First-principles data

Crystal, Symmetry, Case, Theory, Result, measured
Ge2 Ni1 Pd3 Si2, Pm, -, DFT (PBE), cell volume per atom 15.3 Å3/atom, -
Si7 Sn1, Pm, -, DFT (PBE), Hill shear modulus 52.54 GPa; Hill Young's modulus E_H 128.7 GPa, -
Cr1 In1 O3, Pna21, -, DFT-LDA, largest atomic spin magnetic moment 2.382 Bohr magnetons, "Cr1 In1 O3 (Pnma): ordered moment = 2.5 μB (for Cr, at 1.5 K, by neutron diffraction, on a polycrystal)"
Mo1 P4 Ta1 V2, P-6m2, -2% biaxial strain in the (0001) plane, PET-MAD-S 1.6 (machine-learned potential), cell volume per atom 13.8 Å3/atom, -
Cl5 Cs1 Sn2, I4/mcm, +2% biaxial strain in the (001) plane, DFT (PBE), computed E_gap 3.05 eV, -
As2 Ni2 Sr1, I4/mmm, "+3% biaxial strain in the (001) plane, other dimensions held", DFT (PBE), average nearest-neighbor distance 2.606 angstrom; minimum first-shell coordination distance d_min of Sr 3.404 angstrom; longest Sr–neighbour distance in the first coordination sphere 4.279 angstrom, -
L12 ScPd3, -, -, r2SCAN meta-GGA, DOS within ~0.2 eV of E_F 0.644 states/eV per atom; Fermi velocity averaged over the Fermi surface 3.846 10⁵ m/s; Hill shear modulus 65.19 GPa; Hill Young's modulus E_H 172.3 GPa; second-order elastic constant C11 215.7 GPa; second-order elastic constant C12 133.5 GPa, -
C1 O5 P2, Imm2, -, PBE+D3(BJ), formation enthalpy -0.85 eV/atom, -
indium(II) selenide (InSe), R3m, -, PBE+D3, minimum optical phonon frequency ω_min at the Γ point (imaginary modes negative) 40.73 cm⁻¹, -
Cs2 Se3, Cmc21, -, PBE0@PBE, computed E_gap 2.16 eV, -
Ga1 Sm6 V2, Immm, -, DFT (PBE), formation enthalpy 0.09 eV/atom, -
Nb3 W1, P4/mmm, +0.8% biaxial strain in the (100) plane, DFT (PBEsol), cell volume per atom 17.0 Å3/atom, -
Al1 B1 P2, P-4m2, -, rVV10, second-order elastic constant C33 226.2 GPa; second-order elastic constant C44 89.77 GPa, -
Ba2SnPbO6, I4/mmm, -, r2SCAN meta-GGA, lattice parameter a 5.969 angstrom; unit cell dimension c 8.438 angstrom; D_calc 7.694 g/cm3; average nearest-neighbor distance 2.255 angstrom, -
Ba2 O6 Ti1 Zr1, P4/mmm, +1% uniaxial strain along [001], DFT (PBEsol), cell volume per atom 13.8 Å3/atom, -
C2 Mo1 Si1, P3m1, at 12 GPa, DFT (PBEsol), DOS within ~0.2 eV of E_F 0.398 states/eV per atom, -